First-principles data

| formula | symmetry | observed | theory | remark | result |
|---|---|---|---|---|---|
| BaTa2O6 | Pbam | BaTa2O6 (hexagonal, P6/mmm): density = 7.65 g/cm³ (experimental density); BaTa2O6 (orthorhombic): band gap = 4.1 eV; BaTa2O6 (tetragonal, P4/mbm): band gap = 3.8 eV | HSE06 hybrid DFT | - | calculated minimum direct band gap 5.11 eV; calculated band gap with SOC 4.45 eV; crystal density 7.92 g/cm^3; E_hull (compound itself excluded from the hull) 7 meV per atom |
| ilmenite-type ZnGeO3 | R-3 | - | HSE06 hybrid DFT | - | calculated minimum direct band gap 4.68 eV |
| chalcopyrite-type CuPN2 | - | - | HSE06 hybrid DFT | - | calculated minimum direct band gap 3.60 eV |
| AgZn2GaS4 | Pmn21 | - | HSE06 hybrid DFT | - | calculated minimum direct band gap 2.85 eV |
| SrYScTe4 | P2/m | - | HSE06 hybrid DFT | - | calculated minimum direct band gap 1.05 eV; calculated band gap with SOC 0.77 eV; crystal density 5.00 g/cm^3; E_hull (compound itself excluded from the hull) 26 meV per atom |
| Y3VO6 | Ibca | - | HSE06 hybrid DFT | - | calculated minimum direct band gap 2.92 eV |
| La3AlSe6 | Cmc21 | - | HSE06+D3 | - | calculated minimum direct band gap 2.57 eV; crystal density 5.45 g/cm^3; E_hull (compound itself excluded from the hull) 52 meV per atom |
| tetragonal GeO2 | - | band gap = 4.68 eV (rutile, 10 K, optical absorption) | HSE06 hybrid DFT | - | calculated minimum direct band gap 3.82 eV |
| GaGeBr | Cmcm | - | HSE06 hybrid DFT | - | calculated minimum direct band gap 0.90 eV |
| RhAsS | P213 | - | r2SCAN meta-GGA | - | calculated minimum direct band gap 1.76 eV |
| Sc2GeO5 | C2/c | - | HSE06 hybrid DFT | - | calculated minimum direct band gap 6.18 eV |
| Sr2Sn | Pnma | - | HSE06 hybrid DFT | - | calculated minimum direct band gap 0.59 eV |
| TmYO3 | C2 | - | r2SCAN meta-GGA | 4f levels left out | calculated minimum direct band gap 4.72 eV |
| CuCdGaS3 | C2221 | - | HSE06 hybrid DFT | - | calculated minimum direct band gap 1.93 eV |
| double perovskite Ca3TeO6 | - | - | HSE06 hybrid DFT | - | calculated minimum direct band gap 5.82 eV; crystal density 4.40 g/cm^3; E_hull (compound itself excluded from the hull) 16 meV per atom |
| alumotantite (AlTaO4) | - | density = 7.47 g/cm³ (alumotantite) | r²SCANh | - | calculated minimum direct band gap 4.86 eV; calculated band gap with SOC 4.78 eV; crystal density 7.57 g/cm^3; E_hull (compound itself excluded from the hull) -28 meV per atom |
| Hg3SeS2 | Imm2 | - | HSE06 hybrid DFT | - | calculated minimum direct band gap 0.12 eV; crystal density 7.61 g/cm^3; E_hull (compound itself excluded from the hull) 3 meV per atom |
| La2ZnO4 | Pnma | - | HSE06 hybrid DFT | - | calculated minimum direct band gap 4.40 eV; calculated band gap with SOC 4.36 eV; crystal density 5.60 g/cm^3; E_hull (compound itself excluded from the hull) 36 meV per atom |
| Ag3Se4Cl | R3m | - | HSE06 hybrid DFT | - | calculated minimum direct band gap 1.48 eV |
| InAlSe2 | I4/mcm | - | HSE06 hybrid DFT | - | calculated minimum direct band gap 0.43 eV; crystal density 4.76 g/cm^3; E_hull (compound itself excluded from the hull) 37 meV per atom |
| Ag2SiO3 | Cmc21 | - | HSE06 hybrid DFT | - | calculated minimum direct band gap 2.22 eV; calculated band gap with SOC 2.02 eV |
| Ba2PbTeO6 | C2/m | - | HSE06 hybrid DFT | - | calculated minimum direct band gap 4.09 eV; calculated band gap with SOC 2.92 eV; crystal density 7.23 g/cm^3; E_hull (compound itself excluded from the hull) -8 meV per atom |
| AgZn2BO4 | Pc | - | r²SCANh | - | calculated minimum direct band gap 2.09 eV; crystal density 6.18 g/cm^3; E_hull (compound itself excluded from the hull) 99 meV per atom |
| NaGdPd2F8 | I422 | - | HSE06 hybrid DFT | - | calculated minimum direct band gap 3.36 eV |